formula & space group & case & theory & remark & result & observed \\
\hline
vacancy-ordered double perovskite Cs2PbCl6 & Fm-3m & at 3 GPa & HSE & - & computed lowest direct bandgap 2.120 eV & - \\
HgCdSe2 & #156 & under an applied pressure of 1 GPa & GGA-PBE & - & lowest q = 0 optical phonon frequency ν_opt (minus sign if imaginary) 25.23 cm⁻¹ & - \\
Cr2O3 & R-3c & at 2.5 GPa & GGA-PBE & - & unit-cell edge length a 4.921 Å; unit-cell edge length c 13.79 Å; mass density 5.239 g/cc; mean NN distance 1.960 Å; smallest first-neighbour distance of oxygen 1.960 Å; distance from oxygen to the furthest atom in its first coordination sphere 2.020 Å & Cr2O3 (R-3c) at ambient pressure: a = 4.961, c = 13.599 Å, density = 5.21 g/cm³ (specific gravity) \\
LiNaO2 & #123 & - & GGA-PBE & - & cell volume per atom 12 Å³/atom & - \\
zinc-blende GaAs & F-43m & - & r²SCAN & - & bulk modulus B 72 GPa & bulk modulus = 75.3 GPa (293 K) \\
WSSe & #156 & -1.5% uniaxial strain parallel to [11-20] & GFN1-xTB (tight binding) & - & computed lowest direct bandgap 1.451 eV & WSSe (alloy, P63/mmc): optical gap = 1.77 eV (1 layer, micro-photoluminescence peak) \\
HgZn4S3Se2 & #160 & - & GGA-PBE & - & lowest q = 0 optical phonon frequency ν_opt (minus sign if imaginary) 19.90 cm⁻¹ & - \\
Sn3GeO8 & Immm & +0.5% biaxial strain in the (100) plane & r²SCAN & - & hole conductivity effective mass (directional harmonic mean) 1.416 m0; strain energy 0.469 meV per atom; mean biaxial stress (tension positive) 1.692 GPa & - \\
Ti2NbCo4Al5 & #6 & - & GGA-PBEsol & - & cell volume per atom 13 Å³/atom & - \\
Sn6SSe3Te2 & #12 & - & optB86b-vdW & doubtful: it includes the strain energy of another functional's geometry & enthalpy of formation -0.4 eV atom⁻¹ & - \\
ScGaN2 & #166 & in the unit cell of ScInN2 & GGA-PBEsol & without LO-TO splitting & ω_max(Γ) 526 cm⁻¹ & - \\
HfVSe4 & #164 & +2% isotropic strain within the (0001) plane & GGA-PBE & - & electronic DOS in a window of about ±0.4 eV centered on the Fermi energy 0.466 states/eV per atom; electron spin polarization in an energy window around EF 70.15 %; highest spin magnetic moment among all atomic sites 1.644 μ_B & - \\
PbZnSSe & #156 & in the unit cell of PbCdSSe & GGA-PBEsol & - & computed lowest direct bandgap 1.517 eV & - \\
Fe2Co7Ni & #156 & - & GGA-PBEsol & - & electronic DOS in a window of about ±0.2 eV centered on the Fermi energy 1.023 states/eV per atom; electron spin polarization in an energy window around EF -57.01 %; highest spin magnetic moment among all atomic sites 2.348 μ_B & - \\
CoAsP & #61 & - & GGA-PBE & - & net magnetic moment μ 0.0 μB per atom & - \\
antiperovskite Ca3SnO & #221 & - & MACE-MPA-0 (machine-learned potential) & - & Hill-averaged shear modulus GH 44.41 GPa; polycrystalline Young's modulus (Hill) 107.2 GPa; elastic constant C11 105.8 GPa; elastic constant C12 38.38 GPa; elastic constant C44 53.41 GPa; νH 0.206 & - \\